DFT results

According to Boltzmann equation in r²SCAN+D4, ordered GeSe0.25S0.75 in P-1 has a fraction of the phonon thermal conductivity carried by interband tunneling at 300 K (r2SCAN BTE) of 4.00 %, a r2SCAN BTE lattice thermal conductivity at 300 K, averaged over x, y and z of 3.98 W/m·K, a mean relative phonon linewidth at 300 K (dispersion-corrected r2SCAN) of 1.2 %, a lattice thermal conductivity along the least conductive direction at 300 K (BTE, r2SCAN) of 1.12 W/m·K and a lattice thermal conductivity anisotropy κ_max/κ_min at 300 K (dispersion-corrected r2SCAN) of 6.72.

At the Boltzmann equation in r²SCAN level, InAlO3 in P63/mmc shows a fraction of the phonon thermal conductivity carried by interband tunneling at 300 K (r2SCAN BTE) of 0.96 %, a κ_ph anisotropy ratio (max/min, 300 K, r2SCAN-BTE) of 1.14, a lattice thermal conductivity along the least conductive direction at 300 K (BTE, r2SCAN) of 26.31 W/m·K, a mean ratio of phonon line width to phonon frequency at 300 K (DFT-BTE, r2SCAN) of 1.04 %, a r2SCAN BTE lattice thermal conductivity at 300 K, averaged over x, y and z of 28.79 W/m·K and an average lattice thermal conductivity at 300 K for a grain size of 20 nm (r2SCAN) of 8.76 W/m·K.

According to Boltzmann equation in r²SCAN, Ca5VN5 in Pbcm has a fraction of the phonon thermal conductivity carried by interband tunneling at 300 K (r2SCAN BTE) of 15.12 %, a κ_ph anisotropy ratio (max/min, 300 K, r2SCAN-BTE) of 1.17, a lattice thermal conductivity along the least conductive direction at 300 K (BTE, r2SCAN) of 4.05 W/m·K, an average frequency-normalised phonon broadening at 300 K at the r2SCAN level of 2.1 % and a mean phonon thermal conductivity at 300 K calculated with the r2SCAN functional of 4.32 W/m·K.

According to Boltzmann equation in r²SCAN, Y4Al4O11 in P1 has a fraction of the phonon thermal conductivity carried by interband tunneling at 300 K (r2SCAN BTE) of 7.34 %, a κ_ph anisotropy ratio (max/min, 300 K, r2SCAN-BTE) of 1.41, a lattice thermal conductivity along the least conductive direction at 300 K (BTE, r2SCAN) of 7.39 W/m·K, a mean ratio of phonon line width to phonon frequency at 300 K (DFT-BTE, r2SCAN) of 1.70 % and a mean phonon thermal conductivity at 300 K calculated with the r2SCAN functional of 9.09 W/m·K.

At the Boltzmann equation in r²SCAN level, CaPtTeO6 in P312 shows a fraction of the phonon thermal conductivity carried by interband tunneling at 300 K (r2SCAN BTE) of 1.05 %, a κ_ph anisotropy ratio (max/min, 300 K, r2SCAN-BTE) of 3.53, a lattice thermal conductivity along the least conductive direction at 300 K (BTE, r2SCAN) of 5.35 W/m·K, a mean ratio of phonon line width to phonon frequency at 300 K (DFT-BTE, r2SCAN) of 0.70 % and a mean phonon thermal conductivity at 300 K calculated with the r2SCAN functional of 14.38 W/m·K.

At the Boltzmann equation in r²SCAN level, ordered Cd0.25Zn0.75O in P3m1 shows a fraction of the phonon thermal conductivity carried by interband tunneling at 300 K (r2SCAN BTE) of 1.00 %, a κ_ph anisotropy ratio (max/min, 300 K, r2SCAN-BTE) of 2.22, a lattice thermal conductivity along the least conductive direction at 300 K (BTE, r2SCAN) of 6.96 W/m·K, a mean ratio of phonon line width to phonon frequency at 300 K (DFT-BTE, r2SCAN) of 1.30 %, a r2SCAN BTE lattice thermal conductivity at 300 K, averaged over x, y and z of 12.65 W/m·K and an average lattice thermal conductivity at 300 K for a grain size of 20 nm (r2SCAN) of 5.1 W/m·K.

According to Boltzmann equation in r²SCAN+D4, Bi2SbTe3 in P-3m1 has a fraction of the phonon thermal conductivity carried by interband tunneling at 300 K (r2SCAN BTE) of 6.82 % and a mean relative phonon linewidth at 300 K (dispersion-corrected r2SCAN) of 2.0 %.

At the Boltzmann equation in r²SCAN+rVV10 level, Y2TeS2 in Immm shows a fraction of the phonon thermal conductivity carried by interband tunneling at 300 K (r2SCAN BTE) of 2.45 %, a κ_ph anisotropy ratio (max/min, 300 K, r2SCAN-BTE) of 1.65, a lattice thermal conductivity along the least conductive direction at 300 K (BTE, r2SCAN) of 3.31 W/m·K, a mean ratio of phonon line width to phonon frequency at 300 K (DFT-BTE, r2SCAN) of 5.67 % and a r2SCAN BTE lattice thermal conductivity at 300 K, averaged over x, y and z of 4.67 W/m·K.

According to Boltzmann equation in r²SCAN, ZnCN2 in I-42d has a fraction of the phonon thermal conductivity carried by interband tunneling at 300 K (r2SCAN BTE) of 7.00 %, a κ_ph anisotropy ratio (max/min, 300 K, r2SCAN-BTE) of 1.20, a lattice thermal conductivity along the least conductive direction at 300 K (BTE, r2SCAN) of 5.95 W/m·K, a mean ratio of phonon line width to phonon frequency at 300 K (DFT-BTE, r2SCAN) of 2.40 % and a mean phonon thermal conductivity at 300 K calculated with the r2SCAN functional of 6.3 W/m·K.

At the Boltzmann equation in r²SCAN level, silver gallium germanium sulfide in I-4 shows a fraction of the phonon thermal conductivity carried by interband tunneling at 300 K (r2SCAN BTE) of 3.26 %, a κ_ph anisotropy ratio (max/min, 300 K, r2SCAN-BTE) of 1.10, a lattice thermal conductivity along the least conductive direction at 300 K (BTE, r2SCAN) of 2.53 W/m·K, a mean ratio of phonon line width to phonon frequency at 300 K (DFT-BTE, r2SCAN) of 2.00 % and a r2SCAN BTE lattice thermal conductivity at 300 K, averaged over x, y and z of 2.62 W/m·K. Experimentally, AgGaGeS4 (Fdd2) has a thermal conductivity of 0.399 W/(m K) (single crystal, 298 K).

According to Boltzmann equation in r²SCAN+rVV10, ordered Cd0.5Zn0.5Te0.75S0.25 in C2 has a fraction of the phonon thermal conductivity carried by interband tunneling at 300 K (r2SCAN BTE) of 1.41 %, a κ_ph anisotropy ratio (max/min, 300 K, r2SCAN-BTE) of 1.09, a lattice thermal conductivity along the least conductive direction at 300 K (BTE, r2SCAN) of 4.48 W/m·K, a mean ratio of phonon line width to phonon frequency at 300 K (DFT-BTE, r2SCAN) of 1.38 % and a r2SCAN BTE lattice thermal conductivity at 300 K, averaged over x, y and z of 4.69 W/m·K.

At the Boltzmann equation in r²SCAN level, Ba2YInSe5 in Cmc21 shows a fraction of the phonon thermal conductivity carried by interband tunneling at 300 K (r2SCAN BTE) of 8.89 %, a κ_ph anisotropy ratio (max/min, 300 K, r2SCAN-BTE) of 3.08, a lattice thermal conductivity along the least conductive direction at 300 K (BTE, r2SCAN) of 0.84 W/m·K, a mean ratio of phonon line width to phonon frequency at 300 K (DFT-BTE, r2SCAN) of 1.60 % and a r2SCAN BTE lattice thermal conductivity at 300 K, averaged over x, y and z of 1.53 W/m·K.

According to Boltzmann equation in r²SCAN, GdV2O4 in I41/amd has a fraction of the phonon thermal conductivity carried by interband tunneling at 300 K (r2SCAN BTE) of 5.34 % and a mean ratio of phonon line width to phonon frequency at 300 K (DFT-BTE, r2SCAN) of 1.46 %.

At the Boltzmann equation in r²SCAN+rVV10 level, chalcopyrite cadmium germanium diarsenide shows a fraction of the phonon thermal conductivity carried by interband tunneling at 300 K (r2SCAN BTE) of 1.72 %, a κ_ph anisotropy ratio (max/min, 300 K, r2SCAN-BTE) of 1.01, a lattice thermal conductivity along the least conductive direction at 300 K (BTE, r2SCAN) of 6.99 W/m·K, a mean ratio of phonon line width to phonon frequency at 300 K (DFT-BTE, r2SCAN) of 1.33 % and an average lattice thermal conductivity at 300 K (r2SCAN+rVV10) of 7.02 W/m·K. Experiment gives CdGeAs2 (I-42d) a thermal conductivity of 4.8 W/(m K).

At the Boltzmann equation in r²SCAN+rVV10 level, Mg2In2S5 in P-3m1 shows a fraction of the phonon thermal conductivity carried by interband tunneling at 300 K (r2SCAN BTE) of 3.06 %, a κ_ph anisotropy ratio (max/min, 300 K, r2SCAN-BTE) of 5.90, a smallest principal value of the lattice thermal conductivity tensor at 300 K from r²SCAN with van der Waals interactions of 1.34 W/m·K, a mean relative phonon linewidth at 300 K (dispersion-corrected r2SCAN) of 2.4 % and a r2SCAN BTE lattice thermal conductivity at 300 K, averaged over x, y and z of 5.73 W/m·K.

According to Boltzmann equation in r²SCAN, cubic BaF2 in Fm-3m has a fraction of the phonon thermal conductivity carried by interband tunneling at 300 K (r2SCAN BTE) of 1.50 %, a κ_ph anisotropy ratio (max/min, 300 K, r2SCAN-BTE) of 1.00, a lattice thermal conductivity along the least conductive direction at 300 K (BTE, r2SCAN) of 7.96 W/m·K, a mean ratio of phonon line width to phonon frequency at 300 K (DFT-BTE, r2SCAN) of 2.63 % and a mean phonon thermal conductivity at 300 K calculated with the r2SCAN functional of 7.96 W/m·K. In the lab, it shows a thermal conductivity of 6.8 W/(m K) (300 K).

According to Boltzmann equation in r²SCAN, stannite CuZn2GaSe4 in I-42m has a fraction of the phonon thermal conductivity carried by interband tunneling at 300 K (r2SCAN BTE) of 1.86 %, a κ_ph anisotropy ratio (max/min, 300 K, r2SCAN-BTE) of 1.09, a lattice thermal conductivity along the least conductive direction at 300 K (BTE, r2SCAN) of 9.13 W/m·K, a mean ratio of phonon line width to phonon frequency at 300 K (DFT-BTE, r2SCAN) of 1.37 % and a r2SCAN BTE lattice thermal conductivity at 300 K, averaged over x, y and z of 9.40 W/m·K.

According to Boltzmann equation in r²SCAN, magnesium zirconium trioxide in R3c has a fraction of the phonon thermal conductivity carried by interband tunneling at 300 K (r2SCAN BTE) of 3.54 %, a κ_ph anisotropy (most conductive over least conductive direction) at T = 300 K in r2SCAN of 1.1, a r2SCAN phonon thermal conductivity κ_ph in the direction of poorest heat conduction at 300 K of 10.27 W/m·K, an average frequency-normalised phonon broadening at 300 K at the r2SCAN level of 1.5 % and a r2SCAN BTE lattice thermal conductivity at 300 K, averaged over x, y and z of 10.60 W/m·K.

According to Boltzmann equation in r²SCAN+rVV10, ZrAsS in Immm has a fraction of the phonon thermal conductivity carried by interband tunneling at 300 K (r2SCAN BTE) of 0.69 % and a mean ratio of phonon line width to phonon frequency at 300 K (DFT-BTE, r2SCAN) of 0.49 %.

At the Boltzmann equation in r²SCAN+rVV10 level, Tl2P2S6 in Immm shows a fraction of the phonon thermal conductivity carried by interband tunneling at 300 K (r2SCAN BTE) of 22.54 %, a κ_ph anisotropy ratio (max/min, 300 K, r2SCAN-BTE) of 1.44, a lattice thermal conductivity along the least conductive direction at 300 K (BTE, r2SCAN) of 0.37 W/m·K, a mean ratio of phonon line width to phonon frequency at 300 K (DFT-BTE, r2SCAN) of 7.38 % and a r2SCAN BTE lattice thermal conductivity at 300 K, averaged over x, y and z of 0.46 W/m·K.

According to Boltzmann equation in r²SCAN, olivine Lu2ZnS4 has a fraction of the phonon thermal conductivity carried by interband tunneling at 300 K (r2SCAN BTE) of 3.52 %, a κ_ph anisotropy ratio (max/min, 300 K, r2SCAN-BTE) of 1.35, a lattice thermal conductivity along the least conductive direction at 300 K (BTE, r2SCAN) of 3.85 W/m·K, a mean ratio of phonon line width to phonon frequency at 300 K (DFT-BTE, r2SCAN) of 1.96 %, a r2SCAN BTE lattice thermal conductivity at 300 K, averaged over x, y and z of 4.73 W/m·K and an average lattice thermal conductivity at 300 K for a grain size of 20 nm (r2SCAN) of 1.15 W/m·K.

At the Boltzmann equation in r²SCAN level, Ba5Ga6O14 in Cmc21 shows a fraction of the phonon thermal conductivity carried by interband tunneling at 300 K (r2SCAN BTE) of 23.38 % and an average frequency-normalised phonon broadening at 300 K at the r2SCAN level of 2.5 %.

At the Boltzmann equation in r²SCAN level, BaThN2 in P63/mmc shows a fraction of the phonon thermal conductivity carried by interband tunneling at 300 K (r2SCAN BTE) of 6.00 %, a κ_ph anisotropy ratio (max/min, 300 K, r2SCAN-BTE) of 1.23, a lattice thermal conductivity along the least conductive direction at 300 K (BTE, r2SCAN) of 3.86 W/m·K, an average frequency-normalised phonon broadening at 300 K at the r2SCAN level of 4.2 % and a mean phonon thermal conductivity at 300 K calculated with the r2SCAN functional of 4.44 W/m·K.

According to Boltzmann equation in r²SCAN+rVV10, Ba4GeP4 in P-43n has a fraction of the phonon thermal conductivity carried by interband tunneling at 300 K (r2SCAN BTE) of 12.85 %, a κ_ph anisotropy ratio (max/min, 300 K, r2SCAN-BTE) of 1.00, a lattice thermal conductivity along the least conductive direction at 300 K (BTE, r2SCAN) of 2.38 W/m·K, a mean ratio of phonon line width to phonon frequency at 300 K (DFT-BTE, r2SCAN) of 2.54 % and an average lattice thermal conductivity at 300 K (r2SCAN+rVV10) of 2.38 W/m·K.